First-principles data

Calculations on the (100) surface of Ta2AsP [Imm2] (8.4 Å film) with PBEsol yield a work function of 4.80 eV. Calculations on ordered In₀.₅Ga₀.₅P(112̄0) [R3̄m, No. 166] (3.8-Å-thick slab) with PBE yield a work function of 4.77 eV. With PBE, we obtain for the (110) surface of PdSe2 [Pa-3] (4.4 Å film) a work function of 4.92 eV. As measured, PdSe2 (puckered pentagonal layered, Pbca) has a work function of 4.88 eV (film, 20 layers, Kelvin probe force microscopy). Calculations on FeCu₄Al₅(101) [P4/mmm, No. 123] (8.6-Å-thick slab) with PBEsol (remark: doubtful) yield a work function of 4.49 eV.